Computed values

Crystal & Space group & Case & lab value & Theory & Result \\
\hline
NiPd$_2$PtSi$_4$ & Pm, #6 & +3% biaxial strain in the (001) plane, other dimensions held & - & GGA-PBE & density of states within about 0.2 eV of the Fermi level 0.271 states/eV per atom \\
rutile manganese dioxide & - & -0.5% biaxial strain in the (001) plane & unstrained MnO2 (rutile, P42/mnm): ordered moment = 2.34 μB (for Mn, neutron scattering) & DFT-LDA & density of states within about 0.2 eV of the Fermi level 0.248 states/eV per atom; largest spin moment on one atom 2.576 μB \\
CuSi$_2$Zr & P4/nmm, #129 & -1% biaxial strain in the (001) plane & - & r2SCAN meta-GGA & density of states within about 0.2 eV of the Fermi level 0.354 states/eV per atom; energy relative to the unstrained cell 2.370 meV/atom; mean in-plane stress, positive in tension -2.578 GPa \\
InBSb2 & P3m1 & - & - & GGA-PBEsol & density of states within about 0.2 eV of the Fermi level 0.248 states/eV per atom; mean Fermi velocity 5.110 10⁵ m/s; shear modulus (Hill average) 21.56 GPa; Young's modulus (Hill average) 57.45 GPa; elastic constant C11 74.14 GPa; elastic constant C12 37.06 GPa \\